## TaPd3 (Pm-3m)
WC results
volume per atom: 15.2 Å^3/atom
measured: TaPd3 (I4/mmm): volume = 15.01 Å³/atom (diffraction)

## AlGaN₄Sc₂ (P3m1)
GGA-PBEsol results
volume per atom: 12.5 Å^3/atom

## CsPbBr₃ (cesium lead bromide) (Pm3̄m), at the lattice parameters of CsPbI₃
GGA-PBEsol results
average distance from each atom to its closest neighbor: 3.387 angstrom
⟨d⟩ from the Br site to its 2 NNs: 3.128 angstrom

## HfO₆SnZn₂ (P2₁/c)
GGA-PBEsol results
volume per atom: 11.1 Å^3/atom

## SnTe₂Zn (R3̄m)
GGA-PBEsol results
bulk modulus B_0: 54 GPa

## Ir2NiCuAl4 (Cmmm), +1.2% uniaxial strain along [010]
GGA-PBEsol results
lattice parameter a: 5.888 angstrom
lattice parameter b: 11.94 angstrom
c-axis lattice parameter: 2.944 angstrom
density: 9.858 g/cm³
average distance from each atom to its closest neighbor: 2.535 angstrom
shortest Al nearest-neighbour distance: 2.509 angstrom

## AgCu₃Ni₂Sn₂ (Amm2), ε_biax = +1.5% in the (010) plane
DFT-LDA results
calculated band gap E_g: 0.00 eV

## MgO₆Si₂Zn (R3)
MACE-MPA-0 (machine-learned potential) results
ΔE_f: -2.57 eV/atom